First-principles data

In the lab, unstrained Cs2LiVS4 (Fddd) shows a volume of 29.98 Å³/atom (diffraction). Calculations on Cs2LiVS4 in Fddd (+2.4% uniaxial strain along [010]) with MACE-MPA-0 (machine-learned potential) yield a volume of 33 Å³/atom.

Experimentally, CaZrO3 (Pm-3m) has a volume of 12.99 Å³/atom (diffraction). Calculations on cubic calcium zirconium oxide (started as Pm-3m) with rigid-ion Morse (force field) yield a volume of 14 Å³/atom.

Calculations on Cu3In2GaO6 in P-3m1 with PBEsol+U yield a volume of 13 Å³/atom.

Calculations on Sc2HfO5 in Cmc2_1 (-2.4% uniaxial strain along [100]) with DFT-PBEsol yield a volume of 13 Å³/atom.

With DFT-PBEsol, we obtain for AgCuO in Cmme a volume of 15 Å³/atom.

With DFT-PBEsol, we obtain for CdZn2SeTe2 in Cm (-1.2% biaxial strain in the (010) plane) a volume of 27 Å³/atom.

Calculations on HfZrNb2O8 in P-4m2 with PET-MAD-S 1.6 (machine-learned potential) yield a volume of 11 Å³/atom.

With DFT-PBEsol, we obtain for InAlAsSb in P3m1 a volume of 29 Å³/atom.

With PET-OMat-S (machine-learned potential), we obtain for Ni2AgCu3 in Pm (+2.4% biaxial strain in the (001) plane) a volume of 13 Å³/atom.

With PET-OMat-S (machine-learned potential), we obtain for Ta5VC6 in P-3m1 a volume of 11 Å³/atom.

With PBE+U, we obtain for K4MgCo3F12 in C2 a volume of 14 Å³/atom.

Calculations on EuFe4Ge2 in P4_2/mnm with PBE+U yield a volume of 16 Å³/atom.

Calculations on HgZnBiI in P3m1 with PBE+D3(BJ) yield a volume of 35 Å³/atom.

When YAlO3 (P63/mmc) is measured, the volume is 12.34 Å³/atom (diffraction). Calculations on hexagonal YAlO3 in P63/mmc with DFT-PBEsol yield a volume of 12 Å³/atom.

With PET-OMat-S (machine-learned potential), we obtain for Ru2CoNiSi8 in Cm (+1% uniaxial strain along [010]) a volume of 14 Å³/atom.

Calculations on La2Ag4MgIn in P4/mmm with PET-MAD-S 1.6 (machine-learned potential) yield a volume of 23 Å³/atom.

With AM05, we obtain for NbMo in Pm-3m a volume of 16 Å³/atom.

With GFN1-xTB (tight binding), we obtain for Mo2S3Se in Pmm2 (+3.6% biaxial strain in the (010) plane) (remark: doubtful: it relaxed to a cell whose proportions differ from the given one's by over 8%) a volume of 20 Å³/atom.

Calculations on Pb2TiTaO6 in Fm-3m (at 4 GPa) with MACE-MPA-0 (machine-learned potential) yield a volume of 13 Å³/atom.

With DFT-PBEsol, we obtain for YScAlN3 in Imm2 (+2.4% biaxial strain in the (001) plane) a volume of 12 Å³/atom.

Calculations on TiTa2Nb2N5 in I4/mmm with PET-OMAD-S (machine-learned potential) yield a volume of 10 Å³/atom.

Calculations on Ga4N2PAs in Pm with PET-OMat-S (machine-learned potential) yield a volume of 17 Å³/atom.

As measured, Sb (R-3m) at ambient pressure has a volume of 29.96 Å³/atom (4 K, diffraction). With MS2, we obtain for rhombohedral elemental antimony (at 3 GPa) a volume of 28 Å³/atom.

With PBE+D3(BJ), we obtain for TiW2NbS8 in P3m1 (-2% biaxial strain in the (0001) plane) a volume of 17 Å³/atom.